Simulation summary

* NbW3CrN5 in P3m1, -1.5% biaxial strain in the (0001) plane: DFT-PBEsol (remark: doubtful) max. atomic spin moment ms 0.431 Bohr magnetons
* CrO in P4_2/mmc, +0.8% biaxial strain in the (001) plane: DFT-r2SCAN max. atomic spin moment ms 3.405 Bohr magnetons, strain-induced change in total energy 0.670 meV/atom, ⟨σ∥⟩ (tension positive) 1.420 GPa
* La2CoNbS6 in P4/mmm: DFT-PBE (remark: doubtful) max. atomic spin moment ms 0.063 Bohr magnetons
* EuAl2Si2 in P-3m1: WC max. atomic spin moment ms 6.670 Bohr magnetons
* LiHgNiF6 in P-31c: DFT-r2SCAN max. atomic spin moment ms 2.190 Bohr magnetons
* Ca2Mn3O5 in Cmmm: PBE+U max. atomic spin moment ms 4.480 Bohr magnetons
* FeSe in Cmme, at 4 GPa: DFT-HSE06 max. atomic spin moment ms 2.999 Bohr magnetons
* MnBr2 in C2/m, at 1.5 GPa: r2SCAN+rVV10 max. atomic spin moment ms 4.481 Bohr magnetons; vs expt.: MnBr2 (CdI2 type, P-3m1) at ambient pressure: ordered moment = 5 μB (for Mn)
* Hf3VS8 in P-3m1, -2% biaxial strain in the (0001) plane: HSE03 max. atomic spin moment ms 1.225 Bohr magnetons
* La8Rh2Co3 in Pm-3m: DFT-PBE max. atomic spin moment ms 0.000 Bohr magnetons
* KMnTa2O7 in Pmc21: DFT-r2SCAN max. atomic spin moment ms 3.900 Bohr magnetons
* MnNiCl4 in Cmmm, +2.25% shear strain between [001] and [010]: PBEsol+U max. atomic spin moment ms 4.579 Bohr magnetons
* Mo3ReS5Se3 in P3m1, +1.6% biaxial strain in the (0001) plane, other dimensions held: DFT-PBE max. atomic spin moment ms 0.379 Bohr magnetons
* Ti3NbSe8 in Pm-3m, at 4.5 GPa: RPBE max. atomic spin moment ms 0.376 Bohr magnetons
* Ba2TiMnO6 in P4/mmm, on the lattice of Ba2ZrMnO6: DFT-HSE06 max. atomic spin moment ms 3.089 Bohr magnetons
* MnPS3 in C2/m: rev-vdW-DF2 max. atomic spin moment ms 4.156 Bohr magnetons; vs expt.: ordered moment = 4.43 μB (monoclinic layered, antiferromagnetic, for Mn, neutron powder diffraction)
* Na4CuCrF8 in P4/mmm: PBE+U max. atomic spin moment ms 3.580 Bohr magnetons
* InScMn2O6 in P-3m1, -3.6% biaxial strain in the (0001) plane: LAK max. atomic spin moment ms 3.716 Bohr magnetons
* Li6CoCl8 Suzuki phase: DFT-PBE max. atomic spin moment ms 2.484 Bohr magnetons
* Ba2LiOsO6 in Fm-3m, +1.5% biaxial strain in the (111) plane: DFT-HSE06 max. atomic spin moment ms 0.674 Bohr magnetons
* LaSc2RuO6 in R3, +4.5% shear strain between [0001] and [1-100]: DFT-PBEsol max. atomic spin moment ms 0.584 Bohr magnetons, strain-induced change in total energy 3.433 meV/atom, shear stress component 2.047 GPa
* CoZnO2 in P3m1: DFT-PBEsol max. atomic spin moment ms 2.507 Bohr magnetons
* NaGdO2 in I4_1/amd, +3% biaxial strain in the (001) plane: DFT-PBEsol max. atomic spin moment ms 6.896 Bohr magnetons
* TiVO3 in R3c, +2% biaxial strain in the (10-10) plane, other dimensions held: DFT-PBE max. atomic spin moment ms 1.883 Bohr magnetons, strain-induced change in total energy 10.89 meV/atom, ⟨σ∥⟩ (tension positive) 8.553 GPa
* CdCoF4 in P4/mmm: DFT-PBE max. atomic spin moment ms 2.780 Bohr magnetons
* NaCrAs2O7 in P2_1: PBE+U max. atomic spin moment ms 2.930 Bohr magnetons
* Li2La2Mn3O10 in I4/mmm: DFT-r2SCAN max. atomic spin moment ms 2.840 Bohr magnetons
* Mo4GaSe8 in F-43m, +1.6% biaxial strain in the (001) plane, other dimensions held: DFT (LDA) (remark: doubtful: the smearing may have much effect on the result) max. atomic spin moment ms 0.017 Bohr magnetons
* NaV2O5 in Pmmn: DFT-r2SCAN max. atomic spin moment ms 0.391 Bohr magnetons
* YNiSi in Pnma: DFT-PBE max. atomic spin moment ms 0.000 Bohr magnetons
* Mn2Sb2Te5 in P-3m1, spins ferromagnetic: HSEsol max. atomic spin moment ms 4.471 Bohr magnetons
* LiNiGaF6 in P-31c: PBE+U max. atomic spin moment ms 1.860 Bohr magnetons